First-principles data

## ordered Ba0.5Ca0.5F2 in R-3m
r²SCAN results
atomic volume: 16.6 Å³/atom

## antifluorite Mg2Sn(211) slab in Fm-3m
r²SCAN results
vacuum work function: 4.07 eV

## ZnCl2 in P4_2/nmc
HSE06 results
theoretical minimum direct band gap: 5.31 eV

## NpAu2Cd(110) slab in Fm-3m
RPBE results
ΔE_H (RPBE): 0.13 eV
RPBE adsorption energy of CO: -0.70 eV
relative adsorption energy E_ad(H) − E_ad(CO) at the RPBE level: 0.83 eV

## TmScPt in I4/mmm
r²SCAN results
atomic volume: 22.1 Å³/atom

## Na2BaSrAs2 in P4/nmm
r²SCAN+rVV10 results
net magnetic moment μ: 0.00 μB per atom

## K2MgCl4 in I4/mmm
DD-RSH-CAM results
theoretical minimum direct energy gap less the fundamental gap with the dielectric-dependent range-separated hybrid DD-RSH-CAM: 0.26 eV

## IrF3 in C2/m
r²SCAN+rVV10 results
ΔE_f: -1.44 eV/atom
measured: Ir2F6 (R-3c): formation enthalpy = -1013 kJ/mol (0 K)